Calculated properties

DFT-PBEsol run on ordered Ba0.5Ca0.5BiO2I (Amm2, no. 38), +3% isotropic strain within the (001) plane finished: E_strain = 13.33 meV per atom, average of the two in-plane principal stresses (tension taken as positive) = 3.040 GPa
DFT (LDA) run on TaPt2 (I4/mmm, no. 139) finished: V/N = 15.7 Å³ per atom; vs expt.: TaPt2 (Cmcm): volume 15.90 Å³/atom (diffraction)
hybrid DFT (HSE06) run on RuNiGe (P4/nmm) finished: calculated band gap = 0.00 eV
DFT (r2SCAN) run on Ba2Nb2O7 (C2/m, no. 12), +3% strain along the [010] axis, no transverse cell relaxation finished: avg. NN distance r_NN = 2.001 angstrom, minimum first-shell distance around O = 1.833 angstrom, largest O–ligand distance in the first coordination shell = 1.933 angstrom
DFT-PBEsol run on ordered Sr0.5Ca0.5HfO3 (Imm2, no. 44) (remark: without LO-TO splitting) finished: ω_max(Γ) = 802 1/cm
spline MEAM (force field) run on hexagonal diamond Si (P63/mmc), +1% biaxial strain in the (11-20) plane finished: E_strain = 2.728 meV per atom, average of the two in-plane principal stresses (tension taken as positive) = 2.140 GPa
PBEsol+D3 run on c-boron monoarsenide (remark: without LO-TO splitting) finished: ω_max(Γ) = 698 1/cm; vs expt.: highest zone-centre phonon 698 cm⁻¹ (zinc blende, single crystal, 294 K, Raman spectroscopy)
DFT-PBEsol run on Hf2Mn3Fe (R-3m, no. 166), +2% uniaxial deformation along [0001] finished: lowest Γ-point phonon frequency excluding acoustic modes (imaginary reported as negative) = 139.1 1/cm